1. BaO6SrZr2 in Amm2: rigid-ion Morse (force field) (remark: doubtful; without LO-TO splitting) highest optical phonon frequency at Γ 872 cm-1
2. Ni3Fe in Pmmn: LDA net spin moment 1.11 μB per atom; vs lab value: Ni3Fe (Pm-3m): saturation moment per atom 1.183 μB (magnetic induction)
3. AlGa2In3N6 in Cm: SevenNet-l3i5+D3(BJ) (machine-learned potential) volume 13.3 Å^3/atom
4. zinc blende SbSn: r2SCAN formation energy 0.24 eV atom⁻¹
5. AlInN2 in P3m1: BLYP calculated direct band gap 0.702 eV; vs lab value: Al0.5In0.5N (alloy, wurtzite, P63mc): optical gap 2.56 eV (film, sputtered on sapphire, degenerate n-type 10^20-10^21 cm-3, Burstein-Moss shifted)
6. SnGeSi4O12 in C2, +2% biaxial strain in the (001) plane: PET-OMat-S (machine-learned potential) energy relative to the unstrained structure 3.276 meV/atom, mean in-plane stress (negative in compression) 1.799 GPa
7. CdMg2O4Zn in Cm: PBEsol (remark: doubtful: it includes the strain energy of another functional's geometry) formation energy -1.96 eV atom⁻¹
8. BiCl6Cs2Tl in Fm-3m: PW91 (remark: doubtful: it includes the strain energy of another functional's geometry) formation energy -1.65 eV atom⁻¹
9. NbTe2, two-dimensional crystal: PBEsol electronic density of states near the Fermi level (within about 0.2 eV) 1.132 states/eV per atom, mean in-plane stiffness (2D Young's modulus) 49.69 N/m
10. NbO2 in I41/amd, (001) in-plane biaxial strain of -1.5%, no out-of-plane cell relaxation: r2SCAN mean nearest-neighbour distance 1.977 angstrom, shortest O–neighbor distance in the first coordination shell 1.977 angstrom, longest O bond length in the first coordination shell 2.159 angstrom
11. BaCo2F8K2 in R-3m: r2SCAN net spin moment 0.46 μB per atom
12. AlAsB3P3 in P3m1: PET-MAD-S 1.6 (machine-learned potential) lowest optical phonon frequency at Γ (imaginary shown as negative) 97.15 cm-1
13. BrOSb, two-dimensional crystal: PBEsol ionization potential 6.63 eV
14. CdFHO in P63mc: PBE (remark: without LO-TO splitting) highest optical phonon frequency at Γ 3717 cm-1
15. Y2O3 in R-3c, +1.5% biaxial strain in the (0001) plane, other dimensions held: GLLB-SC electron effective mass 0.49 mₑ
16. Co6FeMn in P4/mmm: PW91 electronic density of states near the Fermi level (within about 0.2 eV) 1.457 states/eV per atom, spin polarization near EF -18.15 %, largest atomic spin magnetic moment 2.573 μ_B